Calculated properties

Calculations on In2SnBi2 in C2/m with r2SCAN+rVV10 yield a total magnetic moment per atom of 0.00 Bohr magnetons per atom. Calculations on AgBO2 in Cc with AFQMC on cohesion (with the RPA's size correction) yield a cohesive energy from auxiliary-field quantum Monte Carlo of 5.209 eV/atom and a relative correlation contribution to the cohesive energy of 32 %. With DFT-r2SCAN, we obtain for YTiSi in F-43m a compression modulus of 76 GPa. Calculations on V3BaO8 in Cm with DFT-r2SCAN yield a compression modulus of 93 GPa. With AFQMC on cohesion (with the RPA's size correction), we obtain for SrNaAs in P-62m a cohesive energy from auxiliary-field quantum Monte Carlo of 2.90 eV/atom and a relative correlation contribution to the cohesive energy of 41.6 %. With DFT-r2SCAN, we obtain for a (10-1) slab of MnCrSi2 in P2_1 an E_vac − E_F of 4.92 eV. With DFT-r2SCAN, we obtain for GaCu4La in Cmmm a ρ of 7.95 g/cc, a formation energy with respect to competing phases of 8 meV atom⁻¹, a cohesive energy of the solid of 4.00 eV/atom and a DOS(E_F) of 0.48 per eV per atom. With DFT-HSE06, we obtain for monoclinic TaInO4 a formation energy per atom of -2.45 eV/atom. With r2SCAN+U, we obtain for Mo2CaO4 in Fd-3m a modulus of rigidity (G) of 25 GPa and an E of 72 GPa. Calculations on ReNa4N3 in Cc with DFT-r2SCAN yield a formation energy per atom of -0.43 eV/atom. Calculations on Ca3SbBO3 in P63/mmc with DFT-HSE06 yield a theoretical energy gap of 2.89 eV. Calculations on Suzuki phase MgLi6Br8 with r2SCAN+rVV10 yield a modulus of rigidity (G) of 18 GPa and an E of 44 GPa. Calculations on GaZnLa in P6_3/mmc with DFT-r2SCAN yield a formation energy per atom of -0.60 eV/atom. Calculations on LiScO2 in I41/amd with G₀W₀@r2SCAN yield a theoretical G0W0+SOC direct band gap of 6.78 eV and a theoretical difference between the direct and fundamental band gaps (G0W0+SOC) of 0.00 eV. Calculations on cobaltite (CoAsS) with DFT-r2SCAN yield a total magnetic moment per atom of 0.00 Bohr magnetons per atom. Calculations on Ti5CO2N2 in C2/m with DFT-r2SCAN yield a modulus of rigidity (G) of 156 GPa and an E of 390 GPa. With r2SCAN+rVV10, we obtain for the (111) surface of BaSn3S4 in Pm a surface energy per unit area of 0.46 J m-2. Calculations on InGa3O6 in Cm with DFT-HSE06 yield a theoretical energy gap of 3.38 eV. Measurements on In0.5Ga1.5O3 (alloy, monoclinic beta-Ga2O3 type (dominant), C2/m) find a band gap of 4.55 eV (film). Calculations on RuTiSr2O6 in P4/mmm with DFT-r2SCAN yield a mean atomic volume of 12.0 Å³/atom. Calculations on MgB12C2 in Imma with DFT-r2SCAN yield a mean atomic volume of 7.2 Å³/atom. Calculations on CoMg2H5 in I4mm with DFT-r2SCAN yield a total magnetic moment per atom of 0.00 Bohr magnetons per atom. Calculations on SrO2 in Immm with r2SCANh yield a theoretical energy gap of 3.81 eV. Calculations on CH4O2N2 in P2_12_12_1 with r2SCAN+D4 yield a total magnetic moment per atom of 0.00 Bohr magnetons per atom. Calculations on BaCaPb in Pnma with rev-vdW-DF2 yield a mean atomic volume of 38.1 Å³/atom. Calculations on V2TiO6 in Cm with r2SCAN+U yield a modulus of rigidity (G) of 79 GPa and an E of 202 GPa. Calculations on CuCo8Zr3 in R3m (no spin) with DFT-r2SCAN yield a modulus of rigidity (G) of 90.2 GPa and an E of 236 GPa. With DFT-PBEsol, we obtain for a (111) slab of CoNb4Si in P4/mcc (no spin) a surface energy per unit area of 2.80 J m-2. With DFT-r2SCAN, we obtain for NiSc3C4 in Immm a formation energy per atom of -0.54 eV/atom. With HSE06, with r2SCAN's spin-orbit correction, we obtain for ZrPtGe in F-43m a theoretical band-gap energy (E_g) in the PV cell of 1.43 eV. With DFT-r2SCAN, we obtain for Al2SrSe4 in C2/c a total magnetic moment per atom of 0.00 Bohr magnetons per atom. Calculations on AlTi4Sb2 in I4/mcm with DFT-r2SCAN yield a compression modulus of 86 GPa. Calculations on InMgCuTe3 in Cm with the RPA on the bulk modulus (on r2SCAN's orbitals) yield a RPA bulk modulus of 47.1 GPa.